DFT results

PtRhIrTi in Pmmm, orthorhombic, +3% [100] uniaxial strain by GGA-PBEsol → computed bandgap 0.00 eV
Zr5In3 in Cmmm, on the lattice of Ti5In3 by HSE12s → computed bandgap 0.00 eV
AlNaSe2 in I-42d, tetragonal by GGA-PBEsol → computed bandgap 2.52 eV
Ag2B2TeS2Se in C2, monoclinic by RS-DDH → computed bandgap 1.83 eV
BiPbCsCl6 in P312, trigonal by HISS → computed bandgap 4.84 eV
ZrGeO4 in I41/amd, tetragonal, +1% (001) biaxial strain by HSE06 hybrid DFT → computed bandgap 6.28 eV
Cd2Zn2SSeTe2 in Fmm2, orthorhombic by revPBE0 → computed bandgap 2.11 eV
BiSbTe5 in Cm, monoclinic, -3% [010] uniaxial strain by GW (G₀W₀@PBEsol) → computed bandgap 0.80 eV
Pb2NH in P-3m1 by mTASK → computed bandgap 0.00 eV
K2OsZnC6N6 in Fm-3m by DD-r²SCANH → computed bandgap 6.14 eV
AlGaIn3As5 in R3m, rhombohedral, lattice parameters set to In3GaAlP5 values by DFT-LDA → computed bandgap 0.22 eV
Nb in Im-3m, +2% biaxial strain in the (001) plane, other dimensions held by SG4 → computed bandgap 0.00 eV; vs experiment: unstrained Nb (Im-3m): band gap = 0 eV (a metal, no gap)
InGa2N3 in P3m1, -1.2% biaxial strain in the (0001) plane by ωB97X → computed bandgap 6.31 eV
L21 AlFeCo2, -3% (001) biaxial strain by HSE06 hybrid DFT → computed bandgap 0.00 eV
Y2O2Te in I4/mmm, +0.8% uniaxial strain along [100] by EV93 → computed bandgap 1.12 eV
TlYSe2 in P63/mmc, hexagonal, +2% (0001) biaxial strain by rev-vdW-DF2 → computed bandgap 1.18 eV
Rh2NbW5 in P-4m2, tetragonal by HSE12+SOC → computed bandgap 0.00 eV
1T-HfSe2 in P-3m1, -0.5% uniaxial strain along [0001] by TPSSh → computed bandgap 1.04 eV; vs experiment: unstrained HfSe2 (1T octahedral layered, P-3m1): band gap = 1.13 eV
Ni2VNb in Imma, orthorhombic by r²SCAN+rVV10 → computed bandgap 0.00 eV
SrCa2Ga4 in Immm, +1.2% biaxial strain in the (001) plane by HSE06 hybrid DFT → computed bandgap 0.00 eV
LiNaSe in R-3m, rhombohedral by SCAN0 → computed bandgap 4.73 eV
Si2GeSn in P3m1, trigonal, 1.5 GPa by HSE06 hybrid DFT (remark: doubtful) → computed bandgap 0.23 eV
GaAlBaB2O7 in R3, rhombohedral, +2.4% [11-20] uniaxial strain, lateral dimensions fixed by DD-RSH-CAM → computed bandgap 8.81 eV
Ca3BaTe4 in Pm-3m, cubic, lattice parameters set to BaSr3Te4 values by HSE06 hybrid DFT → computed bandgap 2.56 eV